We ran r2SCAN on Dy2CoMnO6 (space group P21/m) (remark: 4f moments left out) and found that its largest local moment is 2.62 μB, its saturation magnetisation μ_0M_s is 0.00 T and its E(lowest non-FM order) − E(FM) is -6 meV per magnetic atom.
When CaMg9O10 (space group Pmmm) is calculated with PBEsol, the mass per unit volume is 3.54 g/cm^3.
We ran HSE06 on Li2CN2 (space group I4/mmm) and found that its calculated smallest direct band-gap energy E_g,dir is 4.88 eV.
We ran r²SCAN+rVV10 on KCaInSb2 (space group I-4m2) and found that its mean atomic volume is 34.5 Å3/atom.
We ran HSE06 on NiCoPt2O6 (space group R3) and found that its calculated energy band gap is 3.47 eV.
When CuCo2(CN)3 (space group Cmc21) is calculated with r2SCAN, the calculated energy band gap is 0.00 eV.
When ErRh2Si (space group Cmcm) (no spin) is calculated with PBE, the mass per unit volume is 9.47 g/cm^3 and the electronic DOS g(E_F) is 0.42 per eV per atom.
When Cs2CuO3 (space group C2/c) is calculated with r2SCAN, the magnetic moment is 0.50 Bohr magnetons per atom.
We ran r2SCAN on SrAlF5 (space group Cmcm) and found that its mean atomic volume is 13.1 Å3/atom. In experiments on SrAlF5 (P21/c), the volume is 12.76 Å³/atom (295 K, diffraction).
We ran PBE on LiPdPtAs (space group P4/nmm) and found that its heat of formation is -0.45 eV atom⁻¹.
When BaSrMo2O6 (space group P4/mmm) (no spin) is calculated with r2SCAN, the mean atomic volume is 12.8 Å3/atom.
When Mg5Fe6O11 (space group C2) is calculated with r²SCAN+U, the heat of formation is -2.15 eV atom⁻¹.
When Co2VO5 (space group C2/c) is calculated with HSE06, the calculated smallest direct band-gap energy E_g,dir is 2.62 eV and the mass per unit volume is 4.37 g/cm^3.
When Fe2Co4GaAs (space group P4/mmm) is calculated with r2SCAN, the mass per unit volume is 8.77 g/cm^3, the energy relative to competing phases is 47 meV atom⁻¹, the cohesive energy E_c is 4.44 eV atom⁻¹ and the electronic DOS g(E_F) is 0.16 per eV per atom.
When Ge2AsNCl2 (space group Pc) is calculated with rev-vdW-DF2, the heat of formation is -0.40 eV atom⁻¹.
When SrBi3 (space group Pm-3m) is calculated with the RPA on formation and cohesion (on PBEsol's orbitals), the RPA cohesive energy is 2.75 eV atom⁻¹ and the formation energy in the random phase approximation is -0.49 eV atom⁻¹.